Calculated properties

Crystal	Space group	Case	Theory	Calculated bandgap energy [eV]	expt.
AuCs5Br4	I4/mmm	-	HISS	3.29	-
GaIn2Te2Se	P-3m1	-1.5% biaxial strain in the (11-20) plane	HSE06	0.00	-
Ba2SH2	I4/mmm	-	optB88-vdW	2.30	-
NiRh3Ca2	R-3m	-1% uniaxial strain along [1-100]	HSE06	0.00	-
ordered YSn0.25Ge0.75	Cm	-	HSE06	0.00	-
ordered Ga0.4Al0.6N	Imm2	-	HSE06	4.40	Ga0.4Al0.6N (alloy, P63mc): band gap 5.0 eV (film, 10 K, band-edge photoluminescence peak)
GaInSe3	Cc	-	evGW@r2SCAN	2.23	-
AuV3	Cmmm	-	MS2	0.00	AuV3 (A15, Pm-3n): band gap 0 eV (a metal, no gap)
Nb2HfO7	Pa-3	at 6 GPa	HSE06	5.75	-
HfSiO4	I41/a	on the lattice of TiSiO4	HSE06	7.06	unstrained HfSiO4 (amorphous): band gap 6.0 eV
CsRb5Au2Br4	C2/m	-1% biaxial strain in the (001) plane	r2SCAN+D4	3.53	-
Ir4ZrHf3As4	P-43m	-	r2SCAN0	1.36	-